Calculated properties

With HSE, we obtain for Ti2Sn3TaSe3S3 (space group P6_3) a calculated VBM–CBM gap of 0.00 eV.
With r²SCAN, we obtain for Co21Cu6Al25Ge2 (space group R-3m) a calculated VBM–CBM gap of 0.00 eV.
With r2SCANh, we obtain for Bi3Ge5PoO15(BO3) (space group P1) a calculated VBM–CBM gap of 4.35 eV.
With QSGW, we obtain for Ca3SnO (space group P6_3/mmc) a calculated VBM–CBM gap of 1.09 eV.
Calculations on CsTa2O5F (space group I-4m2) with HSE yield a calculated VBM–CBM gap of 5.14 eV.
Calculations on Zn3Al4O9 (space group P-1) with HSE yield a calculated VBM–CBM gap of 4.92 eV.
With DD-RSH-CAM with spin-orbit coupling, we obtain for LiAlGeTe4 (space group I-4) a calculated VBM–CBM gap of 1.32 eV.
Calculations on In5Al3Te12 (space group P1) with HSE yield a calculated VBM–CBM gap of 1.49 eV.
Calculations on Sr11O10S (space group R-3m) with HSE yield a calculated VBM–CBM gap of 2.98 eV.
With HSE, we obtain for Ca2La2Mn2O9 (space group P321) a calculated VBM–CBM gap of 4.18 eV.
Calculations on Ba2Sc2O5 (space group Pbcm) with HSE yield a calculated VBM–CBM gap of 4.18 eV.
Calculations on Ce4CuO9 (space group Fmmm) with HSE yield a calculated VBM–CBM gap of 2.70 eV.
With r²SCAN, we obtain for Al6F19 (space group P1) a calculated VBM–CBM gap of 4.47 eV.
With G0W0 with spin-orbit coupling, we obtain for Ag2MgSn3Se2S6 (space group R-3m) a calculated VBM–CBM gap of 1.28 eV.
Calculations on KPb4Sn10MoTe16 (space group P4/mmm) with HSE yield a calculated VBM–CBM gap of 0.00 eV.
Calculations on CeGaO3 (space group Pnma) with HSE yield a calculated VBM–CBM gap of 3.38 eV.
With HSE, we obtain for GaIrTe4 (space group P2/m) a calculated VBM–CBM gap of 0.00 eV.
Calculations on AlSi2B4O5N4(OH) (space group P-1) with HSEsol yield a calculated VBM–CBM gap of 5.04 eV.
With G0W0 with spin-orbit coupling, we obtain for La3O3(OH)Se (space group R-3m) a calculated VBM–CBM gap of 4.18 eV.
With HSE, we obtain for LiSr2Mg2AlN4 (space group P21/c) a calculated VBM–CBM gap of 3.03 eV.
Calculations on ZnSiN2 (space group P-4m2) with HSE yield a calculated VBM–CBM gap of 4.12 eV.
With r²SCAN, we obtain for Ra2MgO2F2 (space group I4/mmm) a calculated VBM–CBM gap of 3.33 eV.
With r²SCAN, we obtain for Hf3Pb2C2 (space group P-6m2) a calculated VBM–CBM gap of 0.00 eV.
Calculations on In4Ga3O9(AsO4) (space group R-3) with HSE yield a calculated VBM–CBM gap of 3.37 eV.
Calculations on TiNi2Cd3 (space group Fd-3m) with r²SCAN yield a calculated VBM–CBM gap of 0.00 eV.
With r²SCAN, we obtain for CuVMo3S8 (space group R3m) a calculated VBM–CBM gap of 0.00 eV.
Calculations on ordered RuTe0.25Se1.75 (space group Pm) with HSE yield a calculated VBM–CBM gap of 1.28 eV.
Calculations on ordered HfTe0.25Se1.75 (space group P3m1) with HSE yield a calculated VBM–CBM gap of 0.83 eV.
In experiments on Zr3N4 (Pnma), the band gap is 1.8 eV (optical absorption). Calculations on Zr3N4 (space group Pnma) with r²SCAN yield a calculated VBM–CBM gap of 1.42 eV.
Calculations on ScAsS (space group P4/nmm) with HSE yield a calculated VBM–CBM gap of 0.00 eV.
Calculations on CuAlSi2P4 (space group Pmn2_1) with HSE yield a calculated VBM–CBM gap of 1.26 eV.
With r2SCAN+rVV10, we obtain for CsBa4Ag4 (space group Pmmn) a calculated VBM–CBM gap of 0.00 eV.